Simulation summary

We ran r²SCAN on In₃AlP₃Sb (No. 25) (+3% biaxial strain in the (100) plane) and found that its computed min. direct gap is 0.428 eV.
When PtZr₂S₃Se₃ (No. 156) is calculated with HSE06+D3(BJ), the computed min. direct gap is 1.373 eV, the directionally averaged hole effective mass (harmonic mean) is 0.518 m_e, the G_Hill is 36.40 GPa, the E_Hill is 88.08 GPa, the elastic constant C11 is 159.5 GPa and the elastic constant C12 is 36.11 GPa.
When Cd2Hg2ZnS5 (R3m) is calculated with HSE, the computed min. direct gap is 1.164 eV.
We ran GGA-PBEsol on wurtzite BeO (at 6 GPa) and found that its computed min. direct gap is 7.746 eV. In experiments on BeO (P63mc) at ambient pressure, the band gap is 10.6 eV.
We ran r2SCAN0 on LiBa₄AuC₂O₁₀ (No. 121) and found that its computed min. direct gap is 5.164 eV.
When NaCuZnSnSe4 (I-4) is calculated with HISS, the computed min. direct gap is 1.858 eV and the directionally averaged hole effective mass (harmonic mean) is 0.486 m_e.
We ran DD-r2SCANH on SrSnS₂ (No. 166) (on the lattice of SrPbS2) and found that its computed min. direct gap is 2.178 eV.
When ZrOHI (No. 166) (at 4 GPa) is calculated with r2SCAN+D3(BJ)-ATM, the computed min. direct gap is 2.582 eV.
When KTe (No. 55) (on the lattice of RbTe) is calculated with HISS+SOC, the computed min. direct gap is 1.735 eV.
When SrTa₂O₆ (No. 12) is calculated with r²SCAN, the computed min. direct gap is 4.701 eV. In the lab, SrTa2O6 (orthorhombic, Pnma) shows a band gap of 4.4 eV.
We ran HSE on AgCu₂SbO₄ (No. 121) and found that its computed min. direct gap is 0.209 eV.
When BaMgTe2 (R-3m) is calculated with MGGAC, the computed min. direct gap is 3.005 eV.
When SrB₂PtO₆ (No. 148) (at 4 GPa) is calculated with HSE, the computed min. direct gap is 4.306 eV.
We ran mBJ on Ba₃Ga₂O₆ (No. 139) and found that its computed min. direct gap is 3.382 eV.
When NaInS2 (P3m1) is calculated with GGA-PBEsol, the computed min. direct gap is 1.831 eV.
We ran HSE on zinc-blende GaN (F-43m) (-1.2% biaxial strain in the (110) plane) and found that its computed min. direct gap is 3.114 eV. As measured, unstrained GaN (zincblende, F-43m) has a band gap of 3.28 eV (0 K).
We ran HISS on BeZnGe₂As₄ (No. 82) and found that its computed min. direct gap is 2.016 eV.
When tetragonal perovskite KNbO₃ is calculated with DD-RSH-CAM, the computed min. direct gap is 5.005 eV.
When AlBN₂ (No. 115) is calculated with HSEsol, the computed min. direct gap is 4.313 eV.
When cadmoselite (CdSe) (+1% biaxial strain in the (10-10) plane) is calculated with HSE, the computed min. direct gap is 1.491 eV. Experimentally, unstrained CdSe (hexagonal, P63mc) has a band gap of 1.7 eV.
When RbInS₂ (No. 140) is calculated with HSE, the computed min. direct gap is 3.287 eV and the directionally averaged hole effective mass (harmonic mean) is 0.826 m_e.
When Ca₂NH (No. 160) is calculated with HSE, the computed min. direct gap is 3.031 eV.
When Bi₂O₂S (No. 164) (-2% biaxial strain in the (0001) plane) is calculated with HSE, the computed min. direct gap is 2.960 eV, the energy relative to the unstrained structure is 7.691 meV per atom and the mean in-plane normal stress in the tension-positive convention is -3.305 GPa.
We ran evGW@r2SCAN on K2TeBr6 (I4/m) (on the lattice of Rb2TeBr6) and found that its computed min. direct gap is 4.594 eV.
We ran r²SCAN on CsLaSeTe (No. 160) and found that its computed min. direct gap is 2.490 eV.
When half-Heusler ScPdSb (+1.5% biaxial strain in the (001) plane) is calculated with vdW-DF-C09, the computed min. direct gap is 1.071 eV.
When HgZn3Se4 (P3m1) (on the lattice of HgZn3S4) is calculated with r²SCAN, the computed min. direct gap is 1.104 eV.
When anticotunnite Li₂O is calculated with PBE0, the computed min. direct gap is 8.237 eV.
We ran GW (G0W0@PBE) on half-Heusler LiMgSb and found that its computed min. direct gap is 2.634 eV.
We ran DD-PBE0 on B-V₂O₅ and found that its computed min. direct gap is 2.530 eV. In experiments on V2O5 (Pmmn), the smallest direct gap is 2.3 eV (powder, diffuse reflectance).
We ran DD-RSH-CAM on trirutile MgTa₂O₆ (-0.8% uniaxial strain along [110]) and found that its computed min. direct gap is 5.577 eV. As measured, unstrained MgTa2O6 (P42/mnm) has a band gap of 4.28 eV (absorption edge in optical transmission).
We ran LDA (VWN) on delta-TaNO (-4.5% biaxial strain in the (001) plane, other dimensions held) and found that its computed min. direct gap is 2.014 eV. Experiment gives unstrained TaNO (C2/m) a smallest direct gap of 2.59 eV (powder, optical).